When NdSmO3 (Cmc21) is calculated with HSE06 hybrid DFT (remark: 4f levels left out), the calculated smallest direct gap is 4.48 eV.
We ran GGA-PBE on RbCu3S2 (P-3m1) and found that its calculated smallest direct gap is 1.78 eV.
We ran HSE06 hybrid DFT on Ca2BN2(N3) (R-3m) and found that its calculated smallest direct gap is 4.11 eV and its density ρ is 2.15 g/cm3.
We ran HSE06 hybrid DFT on Lu2O2(SeO3) (Cc) and found that its calculated smallest direct gap is 4.60 eV, its density ρ is 8.08 g/cm3 and its energy above the convex hull of competing phases is 109 meV/atom.
When V2OBr2 (I4/mmm) is calculated with r²SCAN+U, the calculated smallest direct gap is 1.66 eV.
When Sr2TiSiO6 (Fm-3m) is calculated with HSE06 hybrid DFT, the calculated smallest direct gap is 4.02 eV, the density ρ is 5.40 g/cm3 and the energy above the convex hull of competing phases is 107 meV/atom.
When shortite Na2Ca2(CO3)3 is calculated with PBE0, the calculated smallest direct gap is 7.35 eV, the density ρ is 2.61 g/cm3 and the energy above the convex hull of competing phases is -5 meV/atom. In experiments on it, the optical gap is 6.05 eV (powder, UV cutoff edge in diffuse reflectance) and the density is 2.63 g/cm³ (shortite).
We ran HSE06 hybrid DFT on K3AlF6 (I4/m) and found that its calculated smallest direct gap is 8.76 eV and its density ρ is 2.72 g/cm3.